Ag2S (P21/c): calculated and measured properties

Density. Calculations give 7.4 g/cm³ with DFT-PBEsol and 7.75 g/cm³ with DFT (LDA). Experiment gives 7.32 g/cm³ (293 K) and 7.248 g/cm³ (acanthite (Ag2S III, monoclinic), 298 K, X-ray diffraction).

Volume. Calculations give 17.69 Å³/atom with DFT (LDA) and 18.53 Å³/atom with DFT-PBEsol. In the lab it is 18.93 Å³/atom (diffraction) and 18.90 Å³/atom (diffraction).

Formation energy. Calculations give -0.028 eV/atom with DFT-PBEsol and -0.015 eV/atom with DFT (LDA). Measurements give -32.59 kJ/mol, or -0.1126 eV/atom (formation enthalpy, alpha, orthorhombic, 298 K), -33 kJ/mol, or -0.114 eV/atom (formation enthalpy, 298 K), -7.6 kcal/mol, or -0.11 eV/atom (formation enthalpy, β, acanthite) and -32.6 kJ/mol, or -0.113 eV/atom (formation enthalpy, acanthite, 298.15 K).